Computed values

With DFT (r2SCAN), we obtain for tetragonal Cr3PtN (space group No. 115) a formation energy of -0.52 eV per atom.
With DFT (r2SCAN), we obtain for tetragonal SrCaCu2F8 (space group No. 97) a formation energy of -3.06 eV per atom.
Calculations on orthorhombic NbPd3Pt5 (space group No. 44) with BLYP (remark: doubtful: it includes the strain energy of another functional's geometry) yield a formation energy of -0.30 eV per atom.
With DFT (PBEsol), we obtain for RuPdPt6Ge4 (space group Pm) a formation energy of -0.36 eV per atom.
Calculations on cubic Ti3Cr5 (space group No. 229) with AM05 (remark: doubtful: it includes the strain energy of another functional's geometry) yield a formation energy of 0.10 eV per atom.
Calculations on monoclinic WPO5 (space group No. 15) with hybrid DFT (HSE06) yield a formation energy of -2.09 eV per atom.
Calculations on rhombohedral Ta2TiCo9 (space group No. 160) with DFT (r2SCAN) yield a formation energy of -0.08 eV per atom.
Calculations on monoclinic YC2 (yttrium dicarbide) (space group No. 15) with PET-OMat-S (machine-learned potential) yield a formation energy of -0.30 eV per atom. In experiments on YC2 (I4/mmm), the formation enthalpy is -0.3144 eV/atom (Knudsen effusion mass spectrometry at 2270-2550 K).
Calculations on Hf2O (space group P-3m1) with RPA@r2SCAN yield a formation energy of -1.81 eV per atom.
With PET-OMAD-S (machine-learned potential), we obtain for orthorhombic KNbS3 (space group No. 38) a formation energy of -1.02 eV per atom.
Calculations on trigonal CoNi8CuSn2 (space group No. 156) with MACE-MPA-0 (machine-learned potential) yield a formation energy of 0.01 eV per atom.
Calculations on Ir3Rh3Al2 (space group Pmmm) with hybrid DFT (HSE06) yield a formation energy of -0.51 eV per atom.
With DFT (r2SCAN), we obtain for rhombohedral HgZn4S2Te3 (space group No. 160) a formation energy of -0.54 eV per atom.
Calculations on BaLuTe2Cl (space group P4/mmm) with PET-MAD-S 1.6 (machine-learned potential) yield a formation energy of -2.02 eV per atom.
With DFT (PBEsol), we obtain for hexagonal trinickel nitride a formation energy of -0.05 eV per atom.
Calculations on rutile-type palladium difluoride (space group No. 136) (starting from orthorhombic Pnnm) with SCAN+rVV10 yield a formation energy of -1.27 eV per atom. Measurements on it find a formation enthalpy of -495 kJ/mol, or -1.71 eV per atom (at 298 K, by solution calorimetry).
Calculations on PdB2F8 (space group C2/m) with vdW-DF3-opt1 (remark: doubtful: it includes the strain energy of another functional's geometry) yield a formation energy of -2.32 eV per atom.
Calculations on orthorhombic WMoTe4 (space group No. 35) with rev-vdW-DF2 yield a formation energy of -0.14 eV per atom.
Calculations on Cd2Zn4SSe5 (space group Cm) with DFT (r2SCAN) yield a formation energy of -0.82 eV per atom.
Calculations on tetragonal CrRh2 (space group No. 139) with MACE-MPA-0 (machine-learned potential) yield a formation energy of -0.09 eV per atom.
With DFT (r2SCAN), we obtain for orthorhombic Zr3CuAs (space group No. 63) (remark: doubtful: it relaxed to a cell whose proportions differ from the given one's by over 8%) a formation energy of -0.50 eV per atom.
Calculations on tetragonal Sb2Al2NAs3 (space group No. 115) with TM yield a formation energy of 0.16 eV per atom.
With SevenNet-l3i5 (machine-learned potential), we obtain for Ta3C2 (space group Cmcm) a formation energy of -0.46 eV per atom.
With hybrid DFT (HSE06), we obtain for Ta2AuAl (space group I4/mmm) a formation energy of -0.27 eV per atom.
Calculations on cubic Ti7Co (space group No. 229) with PET-OMat-S (machine-learned potential) yield a formation energy of 0.02 eV per atom.
With r2SCAN+D3(BJ), we obtain for orthorhombic Hf2SSe3 (space group No. 42) a formation energy of -1.16 eV per atom.
Calculations on CoPt12Rh3 (space group P4/mmm) with SOGGA (remark: doubtful: it includes the strain energy of another functional's geometry) yield a formation energy of -0.02 eV per atom.
Calculations on hexagonal Ge2Si (space group No. 189) with AM05 (remark: doubtful: it includes the strain energy of another functional's geometry) yield a formation energy of 0.31 eV per atom.
With BEEF-vdW, we obtain for orthorhombic NaHg2GaS4 (space group No. 40) (remark: doubtful: it includes the strain energy of another functional's geometry) a formation energy of -0.49 eV per atom.
Calculations on wurtzite mercuric sulfide with PET-OMAD-S (machine-learned potential) yield a formation energy of -0.19 eV per atom. Experimentally, HgS (P3121) has a formation enthalpy of -58.2 kJ/mol (298 K, red form).
Calculations on tetragonal UCo2Ni2In (space group No. 115) with DFT (LDA) (remark: doubtful: it includes the strain energy of another functional's geometry) yield a formation energy of -0.18 eV per atom.
With DFT (r2SCAN), we obtain for Ta4P5 (space group I4/m) a formation energy of -0.58 eV per atom.